- V3NP (I4/mcm): DFT (PBEsol) (remark: without LO-TO splitting) highest phonon wavenumber at q = 0 (without LO–TO splitting) 705 cm-1
- platinum ditelluride (P21/c): optB88-vdW mean density of states in a window of roughly ±0.2 eV centred on EF 0.473 states/eV per atom
- GaInMn2La6S14 (P3), antiferromagnetic order between adjacent (0001) planes: DFT (PBEsol) cell volume per atom 22.2 Å³/atom
- ZnN (F-43m): hybrid DFT (HSE06) calculated energy band gap 0.00 eV
- lanthanum arsenide (Pm-3m): DFT (r2SCAN) cell volume per atom 26.2 Å³/atom; vs expt.: LaAs (Fm-3m): volume = 29.09 Å³/atom (diffraction)
- C3H12GaN (R3m), under an applied pressure of 8 GPa: rev-vdW-DF2 cell volume per atom 6.8 Å³/atom; vs expt.: C3H12GaN (R3m) at ambient pressure: volume = 9.78 Å³/atom (150 K, diffraction)
- MoTa2Si5C8 (R3m): PET-OMAD-S (machine-learned potential) (remark: without LO-TO splitting) highest phonon wavenumber at q = 0 (without LO–TO splitting) 834 cm-1
- Ce2GeCl2 (P-3m1), at 8 GPa: HSE06+D3(BJ) (remark: doubtful) calculated energy band gap 0.48 eV
- CuAl2-type NiTa2 (I4/mcm): rSCAN mean density of states in a window of roughly ±0.2 eV centred on EF 0.897 states/eV per atom
- ZrWSe4 (Cmm2): GFN1-xTB (tight binding) (remark: doubtful: it relaxed to a cell whose proportions differ from the given one's by over 8%) cell volume per atom 21.3 Å³/atom
- TcRb3O4 (I-42m), +2% axial strain in the [100] direction: DFT (PBEsol) calculated energy band gap 0.90 eV
- Ni3CaSi2 (P6/mmm): TPSS (remark: doubtful: it includes the strain energy of another functional's geometry) formation energy -0.58 eV/atom